[revTPSS] C3 Nb1 Si2 (P3m1), pressure: 6 GPa: density of states within about 0.4 eV of the Fermi level = 0.231 states/eV per atom
[RS-DDH] magnesium orthostannate (C2/m): theoretical smallest direct gap = 5.477 eV
[HSE06] MgBeHg2Te4 (P3m1): volume = 31.7 Å³/atom
[revTPSS] Cu1 Ga2 P1 S2 (I4̄m2), +4.5% [001] uniaxial strain: volume = 19.5 Å³/atom
[r2SCAN] Mg2LuTaO6 (R3): formation energy = -3.31 eV/atom
[PBEsol] potassium nickel hydride K₂NiH₄ (I4/mmm): formation energy = -0.20 eV/atom
[r2SCAN] lanthanum manganese copper silicide La₂MnCuSi₄ (Amm2): density = 5.483 g/cm³, mean distance to the nearest neighbour = 2.590 Å, lattice constant a = 4.133 Å, lattice constant b = 4.384 Å, lattice constant c = 17.00 Å, mean distance from the Mn site to its 5 nearest neighbours = 2.440 Å
[HSE06] Sr4Zn2N2AsP (Pm): lattice constant a = 6.883 Å, lattice constant b = 3.989 Å, lattice constant c = 8.544 Å, density = 4.577 g/cm³, mean distance to the nearest neighbour = 2.279 Å, β of the conventional cell = 107.9 °
[HSE03] potassium copper sulfide KCu₄S₃ (P4/mmm), -1% (001) biaxial strain: theoretical band gap = 0.00 eV [observed: unstrained KCu4S3 (P4/mmm): band gap 0 eV (metallic, no gap)]
[HSEsol] plumbic oxide (I4₁/amd), +1% (100) biaxial strain: volume = 15.5 Å³/atom [observed: unstrained PbO2 (P42/mnm): volume 13.87 Å³/atom (diffraction)]
[vdW-DF2] RuNiPd4 (Amm2): density of states within about 0.2 eV of the Fermi level = 1.584 states/eV per atom, spin polarisation near the Fermi level = -31.86 %, largest spin moment on one atom = 1.549 μB
[rev-vdW-DF2] MgGeO3 (P4mm): lowest optical phonon at the zone centre (negative if imaginary) = -68.35 cm⁻¹